Simulation summary

Formula  Symmetry  Case  Theory  Remark  Result  experimental value
monoclinic Ti4Si3Ge  P2/m, no. 10  (100) biaxial strain, ε = -1%  PBE  -  volume per atom 14.9 Å3/atom  -
Sn2SiGeO8  Pmmm  -1% biaxial strain in the (001) plane  AM05  -  volume per atom 10.6 Å3/atom  -
hcp wolfram  -  -  PBEsol  -  volume per atom 16.0 Å3/atom  W (Im-3m): volume 15.85 Å³/atom (diffraction)
B20 ruthenium monosilicide  -  -  HSE06  -  theoretical min. direct gap 0.866 eV  band gap 0.31 eV (activated resistivity)
tetragonal PbCdF4  P4/mmm, no. 123  +3% uniaxial deformation along [110], cell otherwise fixed  HSE06@PBE  -  theoretical VBM–CBM gap 4.32 eV  -
periclase (magnesium monoxide)  -  -  r²SCAN  doubtful  mean nearest-neighbor separation 2.097 Å; Mg-site bond length averaged over the 6 nearest neighbours 2.097 Å  -
trigonal HfMoN2  P3m1, no. 156  -  MACE-MPA-0 (machine-learned potential)  -  E_form -0.86 eV per atom  -
trigonal Mg2ZnO3  P-3m1, no. 164  (0001) biaxial strain, ε = -0.75%  GLLB-SC  -  theoretical min. direct gap 5.753 eV  -
monoclinic Li2ScBiS4  C2/m, no. 12  -  vdW-DF  -  E_form -1.43 eV per atom  -
beta-trisilicon tetranitride  -  pressurized to 15 GPa  PBEsol  -  lowest Γ-point phonon frequency excluding acoustic modes (imaginary reported as negative) 161.0 cm-1  -
B2 CoFe  Pm-3m  +1.6% uniaxial strain along [001]  LDA  -  volume per atom 10.6 Å3/atom  unstrained CoFe (Pm-3m): volume 11.66 Å³/atom (diffraction)
trigonal Li2TaOF5  P31, no. 144  -  PBE  -  crystallographic density Dx 4.988 g/cm³; mean nearest-neighbor separation 1.927 Å; a 5.042 Å; c 13.87 Å; Ta-site bond length averaged over the 6 nearest neighbours 1.962 Å  -
TiS2  -  sheet  HSE06  -  CBM depth below vacuum 5.45 eV  -
triclinic Hf2ZrSnO8  P1, no. 1  +1.6% [001] uniaxial strain  HSE06@PBE  -  theoretical VBM–CBM gap 5.33 eV  -
monoclinic Sc5InN6  P2/m, no. 10  -  RPBE  -  E_form -1.34 eV per atom  -
trigonal phosphorus(III) oxide  P-3m1, no. 164  -  PBEsol  doubtful  volume per atom 16.9 Å3/atom  P2O3 (P21/m): volume 16.60 Å³/atom (diffraction)
tetragonal Ca2BiTaO6  P4/mmm, no. 123  -  MACE-MPA-0 (machine-learned potential)  -  volume per atom 15.2 Å3/atom  -
hexagonal Lu2NiSi3  P-6m2, no. 187  -  PW91  -  theoretical VBM–CBM gap 0.00 eV  -
montroydite (HgO)  Pnma  -  PBE+D4  -  E_form -0.33 eV per atom  formation enthalpy -90.8 kJ/mol, or -0.471 eV/atom (298 K)
cubic strontium titanium trioxide  -  -  PBE0  -  theoretical min. direct gap 4.367 eV  smallest direct gap 3.75 eV (cubic perovskite)
InGa2AlAs4  Cm  +1.5% uniaxial strain along [001]  PBE  -  theoretical VBM–CBM gap 0.53 eV  -
orthorhombic Ni3BP  Cmcm, no. 63  -  PBE  -  volume per atom 10.4 Å3/atom  -
BiSb3Se3Te3  -  nanosheet, uniaxial strain of +2% in the sheet plane, transverse to the shortest primitive vector  PBEsol  -  elastic strain energy 2.023 meV/atom; uniaxial stress (tension positive) 1.092 N/m  -
orthorhombic CuRhAl  Pmmm, no. 47  -  SevenNet-0 (machine-learned potential)  -  volume per atom 16.1 Å3/atom  -
monoclinic SnPtS2Te2  P2/m, no. 10  (001) biaxial strain, ε = +1.5%  LDA  -  theoretical VBM–CBM gap 0.00 eV  -
cubic Li3NbS4  P-43m, no. 215  (001) biaxial strain, ε = +0.75%  optB88-vdW  -  lowest Γ-point phonon frequency excluding acoustic modes (imaginary reported as negative) 97.01 cm-1  -
paraelectric lithium metaniobate  -  under biaxial strain of +1% in the (0001) plane, other dimensions fixed  HSE06@PBE  -  theoretical VBM–CBM gap 4.38 eV  unstrained LiNbO3 (trigonal, R3c): band gap 4.0 eV
La2RuAlO6  P4/mmm  at 7.5 GPa  PBEsol  -  change in cell volume -3.243 %  -
monoclinic Rb2K4Fe2O5  C2/m, no. 12  -  PBE+U  -  volume per atom 21.6 Å3/atom  -
PbY2Ta2O9  I4/mmm  at 4 GPa  MACE-MPA-0 (machine-learned potential)  -  volume per atom 13.5 Å3/atom  -
chalcopyrite CGSe  I-42d, no. 122  +0.5% [001] uniaxial strain  PBEsol+D3(BJ)  -  elastic strain energy 0.086 meV/atom; uniaxial normal stress (compression negative) 0.252 GPa  -
tetradymite-type Sb2SeTe2  R-3m  -  PET-MAD-S 1.6+D3(BJ) (machine-learned potential)  -  lowest Γ-point phonon frequency excluding acoustic modes (imaginary reported as negative) 43.83 cm-1  -